GGA-PBE predicts that NiIn<sub>4</sub> (No. 139) has a density of 7.646 g/cm³, a mean distance to the nearest neighbour of 2.940 Å, a lattice constant a of 3.206 Å, a lattice constant c of 21.89 Å and a mean distance from the Ni site to its 8 nearest neighbours of 2.762 Å.
PBE+D3(BJ) gives La2O3 (P6/mmm) (started as P-62m) a formation energy of -3.20 eV/atom. When La2O3 (P-3m1) is measured, the formation enthalpy is -1790 kJ/mol (298 K).
GGA-PBE predicts that AlTiSm2O6 (P4/mmm, no. 123) (under 4.5 GPa) has a volume of 11.2 Å³/atom.
MACE-MPA-0 (machine-learned potential) predicts that PdCo<sub>2</sub>Si<sub>6</sub> (No. 164) has a bulk modulus of 175 GPa.
PBE+D3(BJ) predicts that GeSn2Cu3O6 (Pmm2) (at 6 GPa) (remark: doubtful) has a net magnetic moment of 0.13 μB/atom.
LDA (VWN) gives ThFe<sub>2</sub> (No. 227) a net magnetic moment of 1.05 μB/atom.
GW (G0W0 from PBE) gives SiC (P3m1) (+3% uniaxial strain along [0001], other dimensions held) a computed band gap of 2.47 eV. As measured, unstrained SiC (2H, P63mc) has a band gap of 3.3 eV (298 K, indirect, approximate).
PET-OMAD-S (machine-learned potential) predicts that SnSi<sub>4</sub>C<sub>5</sub> (No. 160) has a formation energy of 0.04 eV/atom.
PET-MAD-S 1.6 (machine-learned potential) predicts that Be<sub>3</sub>GaPBi<sub>2</sub> (No. 187) has a lowest optical phonon at the zone centre (negative if imaginary) of -210.0 cm⁻¹.
GGA-PBE gives H4AsF (P63mc) a density of 1.024 g/cm³, a mean distance to the nearest neighbour of 1.341 Å, a lattice constant c of 9.861 Å and a mean distance from the As site to its 4 nearest neighbours of 1.691 Å.
GFN1-xTB (tight binding) gives rock-salt AgBr (Fm-3m) (-0.5% biaxial strain in the (111) plane) a volume of 25.1 Å³/atom. In experiments on unstrained AgBr (Fm-3m), the volume is 24.04 Å³/atom (diffraction).
GGA-PBE gives NaAgClI (No. 160) (under 2 GPa) a volume of 25.6 Å³/atom.
vdW-DF-cx predicts that a freestanding sheet of VPt<sub>2</sub>Te<sub>6</sub> has a density of states within about 0.2 eV of the Fermi level of 0.572 states/eV per atom, a spin polarisation near the Fermi level of 68.69 % and a largest spin moment on one atom of 1.870 μB.
GGA-PBEsol gives ZnSnAl<sub>4</sub>O<sub>8</sub> (No. 12) (+0.75% equibiaxial strain in (001)) a volume of 10.7 Å³/atom.
LDA gives CaFCl (No. 129) (+1.5% equibiaxial strain in (001)) a mean electron effective mass of 0.59 m_e.
vdW-DF gives MoSeTe (No. 187) a formation energy of -0.34 eV/atom.